Computed values

Formula  Space group  System  Functional  Remark  Result  measured
ScTiAl₄  F4̄3m  -  DFT-r2SCAN  -  density 3.291 g/cm³; average nearest-neighbor distance ⟨d_NN⟩ 2.763 angstrom; unit-cell parameter a 7.400 angstrom; mean Ti-site bond distance (CN = 16) 3.102 angstrom  -
MgCd₄S₂Se₃  R3m  -  DFT-HSE06  without LO-TO splitting  top zone-centre optical mode 323 cm-1  -
YLuHgO₂  I4mm  -  MACE-MPA-0 (machine-learned potential)  doubtful: it relaxed to a cell whose proportions differ from the given one's by over 8%  wavenumber of the lowest-lying optical phonon at the Brillouin zone centre (negative if imaginary) 47.34 cm-1  -
Zn₇S₂Se₂Te₃  R3m  -  DFT-PBEsol  -  average volume per atom 23.8 Å³/atom  -
Tl₂ZrCl₄I₂  C2/m  -  WC  -  harmonic mean of the directional hole effective masses 0.745 m0  -
ordered Ga₀.₂₅Al₀.₇₅N  P4̄3m  external pressure of 20 GPa  DFT-HSE06  -  calculated lowest direct bandgap 4.756 eV  Ga0.25Al0.75N (alloy, wurtzite, P63mc): band gap = 5.25 eV (film, 300 K, deep-UV photoluminescence)
Ag₂In₂TeSe₃  C2  -  r2SCAN+D3(BJ)  -  average volume per atom 29.0 Å³/atom  -
ZrTiS₄Br₄  C2  -  HSE06+D3(BJ)  -  calculated lowest direct bandgap 2.045 eV  -
lonsdaleite Ge  -  uniaxial strain ε = +1% along [11̄00]  vdW-DF3-opt2  without LO-TO splitting  top zone-centre optical mode 285 cm-1  unstrained Ge (4-layer polytype, P63/mmc): highest zone-centre phonon = 299 cm⁻¹ (powder, Raman)
CaMgTe2  R-3m  -  ωB97X  -  calculated lowest direct bandgap 7.404 eV  -
MgHg2Se3  P63mc  -  PET-MAD-S 1.6 (machine-learned potential)  -  Hill shear modulus 15.44 GPa; aggregate Young's modulus Y (VRH) 41.72 GPa; C11 68.04 GPa; C12 39.55 GPa; C13 32.15 GPa; C33 77.80 GPa  -
ZrZn₂Ga  P4/mmm  -  DFT-PBEsol  -  N(E) within ~0.2 eV of E_F 0.310 states/eV per atom; ⟨v_F⟩ 6.388 10⁵ m/s; intraband plasma frequency ω_p (isotropic average) 4.894 eV; ħω_p,ab 5.079 eV; Drude plasma frequency for light polarized along c 4.501 eV; (ρλ)_avg over directions 15.36 10⁻¹⁶ Ω m²  -
B3 AlAs  -  external pressure of 4.5 GPa  DFT-PBEsol  -  average volume per atom 21.7 Å³/atom  AlAs (F-43m) at ambient pressure: volume = 22.67 Å³/atom (diffraction)
Ca2AgMg  Amm2  -  DFT-HSE06  -  wavenumber of the lowest-lying optical phonon at the Brillouin zone centre (negative if imaginary) 83.62 cm-1  -
RaAgSF  P4/nmm  -  SCAN  -  electron effective mass m* 0.30 m0  -
NaBaZr₂O₆  P4/mmm  -  DFT-PBEsol  -  wavenumber of the lowest-lying optical phonon at the Brillouin zone centre (negative if imaginary) -54.64 cm-1  -